Simulation summary

triclinic La$_{2}$Y$_{3}$PdPt [P$\bar{1}$], +0.75% biaxial strain in the (001) plane by PET-OMat-S (machine-learned potential) -> volume 28.7 A^3/atom
rhombohedral PbSnO$_{3}$ [R$\bar{3}$], at 10 GPa by SCAN0 -> calculated direct band gap 4.737 eV; vs experiment: PbSnO3 (Fd-3m) at ambient pressure: band gap = 2.8 eV (powder, UV-vis diffuse reflectance)
rhombohedral Sr$_{2}$Cu$_{2}$Al [R$\bar{3}$m], +2.4% biaxial strain in the (0001) plane by PBEsol -> volume 29.9 A^3/atom
triclinic Al$_{8}$GaSi [P1] by HSE06 -> volume 16.1 A^3/atom
cubic CmO$_{2}$ [Fm$\bar{3}$m], -1.5% biaxial strain in the (111) plane by PBEsol+U -> net magnetization 2.00 Bohr magnetons per atom
orthorhombic ordered Ga$_{0.625}$Al$_{0.375}$P [Amm2], -3% uniaxial strain along [001] by GFN1-xTB (tight binding) -> volume 21.9 A^3/atom
rhombohedral Zr$_{2}$VNi$_{3}$ [R$\bar{3}$m] by HSE06 -> calculated E$_{g}$ 0.00 eV
wurtzite GaAs [P63mc] by r2SCAN+D4 -> electron band mass 0.06 m₀; vs experiment: GaAs (zinc blende, F-43m): electron mass = 0.067 m_e (0 K)
monoclinic CsKI$_{2}$O$_{6}$ [Pm], +0.75% biaxial strain in the (001) plane by r²SCAN -> volume 19.3 A^3/atom
monoclinic FePd$_{4}$Ni$_{4}$ [C2/m] by EV93 -> average DOS within approximately ±0.2 eV of the Fermi level 1.092 states/eV per atom, spin polarisation near the Fermi level -75.44 %, maximum local spin moment 3.155 μ_B
orthorhombic Y$_{2}$Sc$_{2}$BiS$_{3}$ [Cmmm] by PBEsol -> volume 21.1 A^3/atom
orthorhombic MoF$_{6}$ [Pnma], -0.75% uniaxial strain along [001] by r2SCAN+D3(BJ) -> mean NN distance 1.836 angstrom, shortest Mo–neighbor distance in the first coordination shell 1.834 angstrom, distance from molybdenum to the furthest atom in its first coordination sphere 1.839 angstrom
Cs2Ca2PAs [P4mm], on the lattice of Cs2Sr2PAs by HSE06 -> c$_{33}$ 19.87 GPa, c$_{44}$ 5.10 GPa, polycrystalline Poisson's ratio ν (Hill average) 0.215, longitudinal wave velocity of the polycrystalline aggregate 2.875 km/s, speed of sound (shear waves, polycrystal) 1.733 km/s, Θ$_{D}$ (elastic) 166.3 K
tetragonal ordered Ta$_{0.5}$Nb$_{0.5}$W$_{3}$ [P4/mmm] by r2SCAN-L (remark: doubtful: it includes the strain energy of another functional's geometry) -> ΔH$_{f}$ -0.07 eV atom⁻¹
cubic NbV$_{4}$Ir [F$\bar{4}$3m] by AM05 -> average DOS within approximately ±0.2 eV of the Fermi level 1.300 states/eV per atom
Fe9Co2Pd [P4/mmm] by PBEsol -> average DOS within approximately ±0.4 eV of the Fermi level 0.808 states/eV per atom, spin polarisation near the Fermi level -21.86 %, arithmetic mean of the Voigt and Reuss shear moduli 88.77 GPa, VRH Young's modulus 232.6 GPa, c$_{11}$ 330.9 GPa, c$_{12}$ 90.69 GPa
urea (CH$_{4}$N$_{2}$O), at 1 GPa by MGGAC -> hole effective mass m$_{h}$* harmonically averaged over directions 4.828 m₀
monoclinic Ag$_{4}$SnSiS$_{2}$Te$_{4}$ [Cm], +2.4% uniaxial strain along [010] by r²SCAN -> volume 28.6 A^3/atom
monoclinic Ti$_{3}$Ni$_{3}$PtSb$_{4}$ [Cm], on the lattice of Ti3Ni3PtBi4 by r²SCAN -> calculated direct band gap 0.906 eV
orthorhombic Tl$_{2}$AgSb [Amm2], at 2 GPa by HSE06 -> calculated E$_{g}$ 0.00 eV
hawleyite (CdS), +1% uniaxial strain along [110] by mTASK -> hole effective mass m$_{h}$* harmonically averaged over directions 0.446 m₀; vs experiment: unstrained CdS (P63mc): hole mass = 0.8 m_e (300 K)
trigonal TlNiInF$_{6}$ [P312], on the lattice of TlNiGaF6 by r²SCAN -> mean NN distance 2.066 angstrom, ⟨d⟩ from the In site to its 6 NNs 2.072 angstrom
cubic Ga$_{4}$P$_{3}$N [Pm$\bar{3}$m] by PBEsol -> B$_{0}$ 111 GPa
tetragonal ordered Ga$_{0.2}$Al$_{0.8}$P [I$\bar{4}$m2] by GFN1-xTB (tight binding) -> arithmetic mean of the Voigt and Reuss shear moduli 37.46 GPa, VRH Young's modulus 94.83 GPa, c$_{11}$ 125.2 GPa, c$_{12}$ 26.99 GPa, c$_{13}$ 50.54 GPa, c$_{33}$ 100.5 GPa
monoclinic HfZr$_{2}$VN$_{4}$ [Cm], -0.75% uniaxial strain along [100] by HSE06 -> net magnetization 0.00 Bohr magnetons per atom
tetragonal KAu$_{2}$P [I$\bar{4}$2d], -0.75% biaxial strain in the (001) plane by PBEsol -> hole effective mass m$_{h}$* harmonically averaged over directions 0.165 m₀, ΔE vs. the undeformed cell 0.322 meV per atom, mean in-plane stress (negative in compression) -0.209 GPa
monoclinic Sr$_{4}$SbAsBr$_{2}$ [P2$_{1}$/m] by PET-OMat-S (machine-learned potential) (remark: without LO-TO splitting) -> ω$_{max}$(Γ) 168 cm⁻¹
PdPt3Ga8 [Pm-3m] by SevenNet-l3i5 (machine-learned potential) (remark: without LO-TO splitting) -> ω$_{max}$(Γ) 158 cm⁻¹
tetragonal FeTlAl [I4mm] by PBEsol -> net magnetization 0.40 Bohr magnetons per atom
tetragonal Al$_{3}$Sc$_{2}$In$_{2}$N$_{7}$ [I4/mmm] by PET-OMat-S (machine-learned potential) -> ΔH$_{f}$ -0.88 eV atom⁻¹
hexagonal YGaCO [P6$_{3}$mc] by SevenNet-l3i5 (machine-learned potential) -> arithmetic mean of the Voigt and Reuss shear moduli 71.83 GPa, VRH Young's modulus 186.7 GPa, c$_{11}$ 252.9 GPa, c$_{12}$ 110.1 GPa, c$_{13}$ 105.7 GPa, c$_{33}$ 246.9 GPa
cubic CdPd$_{2}$Ag [Fm$\bar{3}$m] by OFR2 -> ΔH$_{f}$ -0.26 eV atom⁻¹